Rb3Nb6SBr17 (C2/c): theory against experiment

Volume. Calculations give 27.84 Å³/atom with r²SCAN+rVV10. In the lab it is 28.09 Å³/atom (diffraction).